* orthorhombic Cr1 Ir3 [#59], neutral Ir vacancy (VIr) (site 1 of 2), 32 atoms per supercell: mBEEF density of states within about 0.4 eV of the Fermi level 0.832 states/eV per atom, spin polarisation near the Fermi level 18.52 %, net spin moment of the cell 7.384 μB, largest spin moment on one atom 2.079 μB
* rhombohedral Hf1 Pt2 S6 [#148], atomically thin sheet, 3 monolayers: HSE06+D3 cleavage energy 0.28 J/m2
* trigonal Pt3 S5 Se5 Ti2 [#156]: GFN1-xTB (tight binding) density of states within about 0.4 eV of the Fermi level 0.841 states/eV per atom
* orthorhombic As1 In3 P2 [#25], neutral In antisite on the As site (InAs), 24 atoms per supercell: DFT-LDA (remark: doubtful) net spin moment of the cell 0.366 μB, largest spin moment on one atom 0.094 μB
* Ti4CoAl3 [Cm], (010) surface, 7.5 Å film: DFT (PBEsol) surface energy 1.97 J/m2
* Ca2CuO2Cl2 [I4/mmm]: DFT (PBEsol) volume 15.6 Å³/atom [experimental value: volume = 15.99 Å³/atom (diffraction)]
* trigonal Ga1 In1 Ni4 Zr2 [#164]: MACE-MPA-0 (machine-learned potential) formation energy -0.50 eV/atom
* trigonal ordered Cd$_{0.625}$Zn$_{0.375}$S [#156], In substituting for Cd (InCd) (site 2 of 5), substituted fraction x = 1/15: r2SCAN meta-GGA lattice constant a 4.011 Å, lattice constant c 26.76 Å, mean distance from the doped site to its 4 nearest neighbours 2.528 Å, change in volume per atom 0.674 %
* SrZn2InGa [I4mm]: DFT-LDA density of states within about 0.2 eV of the Fermi level 0.341 states/eV per atom
* monoclinic Bi3 Sb3 Te8 [#12]: MVS computed band gap 0.00 eV
* orthorhombic Bi2 Hf1 Mg1 Pt2 [#43], neutral Mg antisite on the Pt site (MgPt), 24-atom cell, chemical potentials of the pure elements: DFT (PBEsol) formation energy 3.40 eV
* rhombohedral Cd7 S7 Te1 Zn1 [#160], neutral native S interstitial ($\mathrm{S_{i}}$), 48-atom cell, chemical potentials of the pure elements: r²SCAN+SOC (remark: doubtful: it includes the strain energy of another functional's geometry) formation energy 0.75 eV
* L12 Fe$_{3}$Ga, Be substituting for Fe (BeFe), doped with 16.7% beryllium: WC density of states within about 0.4 eV of the Fermi level 0.679 states/eV per atom, spin polarisation near the Fermi level -42.77 %, net spin moment of the cell 9.987 μB, largest spin moment on one atom 2.024 μB
* rhombohedral Au3 Cs1 Rb2 Sb2 [#166]: DFT (PBEsol) elastic constant C33 40.68 GPa, elastic constant C44 11.20 GPa, highest zone-centre vibration of the computed cell 189.4 cm⁻¹, Poisson's ratio (Hill average) 0.296, longitudinal speed of sound in a polycrystal 2.116 km/s, transverse speed of sound in a polycrystal 1.140 km/s
* CuAl7 [Fm-3m], neutral Al vacancy (next to 10 Al and 2 Cu), 64-atom cell: DFT (PBEsol) density of states within about 0.4 eV of the Fermi level 0.397 states/eV per atom
* orthorhombic hafnium monoboride (HfB) [#63], (001) face, 11.2 Å slab: optB86b-vdW density of states within about 0.2 eV of the Fermi level 0.594 states/eV per atom
* hexagonal lanthanum lutetium oxide (LaLuO$_{3}$) [#194], neutral Lu vacancy (VLu), 30 atoms per supercell: r2SCAN meta-GGA net spin moment of the cell 3 μB, largest spin moment on one atom 0.625 μB
* (110) tetragonal Pt1 Ru1 surface [#123], 7.6 Å slab: r²SCAN+rVV10 (remark: doubtful: it includes the strain energy of another functional's geometry) surface energy 2.97 J/m2
* monoclinic Ga2 In6 Se7 Te1 [#8], atomically thin sheet, 1-layer: r²SCAN+D4+SOC (remark: doubtful) electron affinity 4.05 eV
* trigonal Mo3 Se3 Te5 V1 [#156]: r²SCAN+rVV10 density of states within about 0.4 eV of the Fermi level 0.130 states/eV per atom, spin polarisation near the Fermi level 21.50 %, largest spin moment on one atom 1.158 μB
* tetragonal Sr1 Y3 Zn4 [#123], neutral H in an interstitial position ($\mathrm{H_{i}}$), 32-atom cell, chemical potentials of the pure elements: r²SCAN+rVV10 formation energy -0.40 eV
* tetragonal Bi1 Ca4 F4 Sb3 Se8 [#107]: r²SCAN+D3(BJ) density 5.292 g/cm³, mean distance to the nearest neighbour 2.546 Å, lattice constant a 5.638 Å, lattice constant c 28.48 Å, mean distance from Bi to its 5 nearest neighbours 2.819 Å, mean distance from Sb to its 5 nearest neighbours 2.793 Å
* Cr3Ir [Pm-3n], Pb substituting for Ir, 1 in 8: TM (remark: doubtful: it includes the strain energy of another functional's geometry) substitution energy 2.60 eV
* zircon-type yttrium orthovanadate, Ge substituting for vanadium ($\mathrm{Ge_{V}}$), substituted fraction x = 1/6: r2SCAN meta-GGA substitution energy 5.57 eV